Computed values

Within SCC-DFTB+LJ (tight binding), triclinic C18H14O2S2 (P-1, #2) (at p = 4 GPa) (remark: doubtful) is found to have an electron effective mass of 2.20 electron masses.
Within HSE06+D3, C18H4F4N4S4 (P-1) is found to have a volume of 13 Å³ per atom. Measurements on C18H4F4N4S4 (P-1) find a volume of 12.15 Å³/atom (93 K, diffraction).